With PBE0, we obtain for the indium scandium aluminum nitride In2ScAlN4 (Cm) (at the lattice parameters of In2GaAlN4) a calculated bandgap energy of 3.0 eV.
With PBE0, we obtain for 2H-WS2 (P63/mmc) a calculated bandgap energy of 2.3 eV. In the lab, it shows a band gap of 1.4 eV (2H, bulk, indirect).
With WC, we obtain for the yttrium cadmium bismuth oxide YCd4BiO4 (P4/mmm) a calculated bandgap energy of 0.0 eV.
Calculations on Sc2Ge2Te5 (P-3m1) with LDA yield a calculated bandgap energy of 0.4 eV.
Calculations on a 2D slab of ordered GaSe0.5S0.5 with HSE06 yield a calculated bandgap energy of 3.2 eV.
Calculations on TiPBr (P-6m2) (+1.5% biaxial strain in the (0001) plane, other dimensions held) with vdW-DF2 (remark: doubtful: so small a gap may close between the k-points) yield a calculated bandgap energy of 0.1 eV.
Calculations on NiO (Fm-3m) (+1.6% biaxial strain in the (110) plane) with GGA-PBE (remark: not the ground state) yield a calculated bandgap energy of 0.0 eV. In the lab, unstrained NiO (Fm-3m) shows a band gap of 4.2 eV (probably optical gap).
With rev-vdW-DF2, we obtain for PbBrI (R3m) (+2.4% biaxial strain in the (0001) plane) a calculated bandgap energy of 2.3 eV.
Calculations on GeSi2N4 (Cc) with mBJ yield a calculated bandgap energy of 4.3 eV.
Calculations on the lead tin selenide Pb4SnSe5 (I4/mmm) ((001) in-plane biaxial strain of +0.8%) with HSEsol yield a calculated bandgap energy of 0.3 eV.
Calculations on HfTi2N3 (Immm) (+2.4% uniaxial strain along [100], other dimensions held) with GGA-PBE yield a calculated bandgap energy of 0.0 eV.
With GGA-PBEsol, we obtain for AlN (F-43m) a calculated bandgap energy of 3.2 eV. As measured, it has a band gap of 5.4 eV (zincblende, 0 K).
With LDA, we obtain for a 2D slab of tungsten selenide WSe2 a calculated bandgap energy of 1.5 eV.
Calculations on zincblende CuBr with HSE06 yield a calculated bandgap energy of 1.3 eV. As measured, it has a band gap of 3.0 eV.
Calculations on the Li-Hf-Zr compound LiHfZr2 (Pmm2) (-1.5% uniaxial strain parallel to [001]) with GGA-PBEsol yield a calculated bandgap energy of 0.0 eV.
Calculations on cubic ZrSrO3 (at 1.5 gigapascals) with GW (G0W0@PBE) yield a calculated bandgap energy of 5.0 eV.
Calculations on MoSSe (P-6m2) with rev-vdW-DF2 yield a calculated bandgap energy of 0.7 eV. As measured, MoSSe (P3m1) has an optical gap of 1.68 eV (film, 1 layer, photoluminescence).
With HSE06, we obtain for TiZrSrBaO6 (P42/m) a calculated bandgap energy of 4.0 eV.
Calculations on ordered Ga1.5Al0.5O3 (Cm) ((001) in-plane biaxial strain of +1.6%) with HSE06@PBE yield a calculated bandgap energy of 4.3 eV. Measurements on Ga1.5Al0.5O3 (alloy, monoclinic beta, C2/m) find a band gap of 5.15 eV (film, XPS energy loss onset).
With WC, we obtain for the sodium niobium oxide NaNbO3 (R3m) a calculated bandgap energy of 2.3 eV. In the lab, NaNbO3 (Pbcm) shows a band gap of 3.4 eV (photoconductivity).
With PBE0, we obtain for ordered MgTe0.5S0.5 (P-4m2) a calculated bandgap energy of 3.1 eV.
With optB88-vdW, we obtain for the molybdenum cobalt nickel silicide Mo2CoNiSi2 (R-3m) (+2% biaxial strain in (0001), no Poisson relaxation) a calculated bandgap energy of 0.0 eV.
With RPBE, we obtain for the platinum palladium nickel germanide PtPd2NiGe4 (Pm) ((001) in-plane biaxial strain of -2.25%) a calculated bandgap energy of 0.0 eV.
Calculations on ordered InSe0.5S0.5 (P-6m2) (+1.5% biaxial strain in (0001), no Poisson relaxation) with PBE0@PBE yield a calculated bandgap energy of 1.6 eV.